## Au4 Cu2 Ga1 [I4/mmm]
r2SCAN results
density of states within about 0.2 eV of the Fermi level: 0.278 states/eV per atom

## Ta5 W1 [P$\bar{3}$m1], at 8 GPa
rSCAN results
density of states within about 0.2 eV of the Fermi level: 1.060 states/eV per atom

## Pd2CuSn2 [P-3m1]
r²SCAN+SOC results
density of states within about 0.2 eV of the Fermi level: 0.272 states/eV per atom

## B1 Fe1 [P$\bar{6}$m2], +2.25% biaxial strain in the (11-20) plane
HSE06 results
density of states within about 0.2 eV of the Fermi level: 0.279 states/eV per atom
mean Fermi velocity: 5.563 10⁵ m/s
energy relative to the unstrained cell: 16.90 meV/atom
mean in-plane stress, positive in tension: 14.99 GPa

## Co1 Cu1 Pt2 [Pmmm]
rev-vdW-DF2+SOC results
density of states within about 0.2 eV of the Fermi level: 0.946 states/eV per atom
largest spin moment on one atom: 1.872 μB
largest orbital moment on one atom, in size: 0.077 μB

## Ga1 Rh3 [P6$_{3}$/mmc]
HSE06 results
density of states within about 0.2 eV of the Fermi level: 0.497 states/eV per atom
shear modulus (Hill average): 62.15 GPa
Young's modulus (Hill average): 171.9 GPa
elastic constant C11: 348.5 GPa
elastic constant C12: 229.0 GPa
elastic constant C13: 148.6 GPa

## C4 Hf1 Mo2 Si1 [P3m1], on the lattice of TiMo2SiC4
LDA+SOC results
density of states within about 0.2 eV of the Fermi level: 0.219 states/eV per atom

## Cu2 Ni1 Sc3 [Cmmm], +3% biaxial strain in the (001) plane
LDA results
density of states within about 0.2 eV of the Fermi level: 0.747 states/eV per atom

## Cu1 In1 [P6/mmm]
HSEsol results
density of states within about 0.2 eV of the Fermi level: 0.288 states/eV per atom

## Pt3 S2 [R32]
WC results
density of states within about 0.2 eV of the Fermi level: 0.350 states/eV per atom

## In1 Ni6 Sb1 [P$\bar{6}$m2], on the lattice of Pd6InSb
r2SCAN results
density of states within about 0.2 eV of the Fermi level: 1.198 states/eV per atom

## Si1 Ti1 [P4/mmm], on the lattice of TiAl
MS2 results
remark: doubtful
density of states within about 0.2 eV of the Fermi level: 0.492 states/eV per atom

## FeB-type HfSi [Pnma], +0.5% biaxial strain in the (100) plane
r2SCAN results
density of states within about 0.2 eV of the Fermi level: 0.204 states/eV per atom
energy relative to the unstrained cell: 0.753 meV/atom
mean in-plane stress, positive in tension: 1.472 GPa

## full-Heusler Co$_{2}$FeAl, -1% biaxial strain in the (001) plane
r²SCAN+rVV10 results
density of states within about 0.2 eV of the Fermi level: 0.257 states/eV per atom
mean Fermi velocity: 6.426 10⁵ m/s
spin polarisation near the Fermi level: 44.98 %
largest spin moment on one atom: 2.934 μB
energy relative to the unstrained cell: 2.036 meV/atom
mean in-plane stress, positive in tension: -3.081 GPa
observed: CoFe0.5Al0.5 (Pm-3m): ordered moment 2.68 μB (film, 10 nm, for Fe, 300 K, XMCD sum rules)

## Al1 Ga2 N1 Sb2 [P3m1]
optB88-vdW results
density of states within about 0.2 eV of the Fermi level: 0.233 states/eV per atom

## Ir1 Ru3 [P6$_{3}$/mmc]
PBEsol results
density of states within about 0.2 eV of the Fermi level: 0.850 states/eV per atom

## Se2 Te2 V1 Zr1 [P2/m]
revTPSS results
density of states within about 0.2 eV of the Fermi level: 0.404 states/eV per atom
spin polarisation near the Fermi level: 60.62 %
largest spin moment on one atom: 1.465 μB

## Sb4GaNAs4 [I-4], on the lattice of In4GaNAs4
PBEsol results
density of states within about 0.2 eV of the Fermi level: 0.434 states/eV per atom

## C2 In1 Mo4 Zn1 [P$\bar{6}$m2]
r²SCAN+rVV10 results
density of states within about 0.2 eV of the Fermi level: 0.513 states/eV per atom

## N4 Ti1 V2 W1 [P3m1]
SCAN+rVV10 results
density of states within about 0.2 eV of the Fermi level: 0.282 states/eV per atom

## La1 Si2 [I4$_{1}$/amd], on the lattice of YSi2
PBEsol+U results
density of states within about 0.2 eV of the Fermi level: 0.423 states/eV per atom

## C1 Si2 Ta2 Y1 [P4/mmm]
PBEsol+SOC results
density of states within about 0.2 eV of the Fermi level: 0.464 states/eV per atom

## O1 Ti3 Zn1 [P6$_{3}$/mmc]
HSE06 results
density of states within about 0.2 eV of the Fermi level: 0.571 states/eV per atom

## Au1 Cu2 In2 [P3m1], on the lattice of Ni2AuIn2
WC results
density of states within about 0.2 eV of the Fermi level: 0.244 states/eV per atom